Formula; Symmetry; Case; Functional; Remark; Calculated E_gap [eV]; experimental value
SrPtSn3; Fmm2; -; optB88-vdW; -; 0.00; -
indium vanadium oxide InVO4; Cmcm; -; GGA-PBEsol; -; 3.13; -
GaAl3As2PSb; Pm; (001) in-plane biaxial strain of +1%, no out-of-plane cell relaxation; HSE; -; 0.91; -
Sr-Au-Sn compound SrAuSn; P63/mmc; -; GGA-PBEsol; doubtful: it relaxed to a cell whose proportions differ from the given one's by over 8%; 0.00; -
Mg6SO3Se2; P1; -; HSE; -; 2.72; -
gold tantalum telluride Au3TaTe4; P-43m; at the lattice parameters of Ag3TaTe4; HSE; -; 1.57; -
InAl2As2Sb; Pm; on the lattice of GaAl2As2Sb; B1WC; -; 1.16; -
LaNbO4; I41/amd; -; r2SCAN+rVV10; -; 4.75; LaNbO4 (C2/c): optical gap 4.35 eV (from a fit that allows for excitons, at an unstated temperature, by diffuse reflectance, on a powder)
KMgSb; P4/nmm; -; r²SCAN; -; 1.71; -
TiVMo2O6; R3; +1.2% biaxial strain in the (0001) plane; GGA-PBEsol; doubtful: it relaxed to a cell whose proportions differ from the given one's by over 8%; 0.00; -
tin lead selenide SnPb5Se6; P-31m; -; HISS; -; 0.00; -
titanium zinc cobalt nitride Ti4ZnCoN2; Amm2; (010) in-plane biaxial strain of +2.4%, no out-of-plane cell relaxation; HSE; -; 0.00; -
Cd3SbCl3; Pm; -; HSE; -; 1.27; -
strontium magnesium nitride SrMg2N2; P-3m1; uniaxially strained by -0.75% along [1-100]; HSE; -; 2.87; -
Zn3S2Te; I-4m2; +2.4% (001) biaxial strain; r2SCANh; -; 2.25; -
lanthanum titanium nitride LaTiN2; P4/mmm; at the lattice parameters of LaMoN2; HSE; -; 0.00; -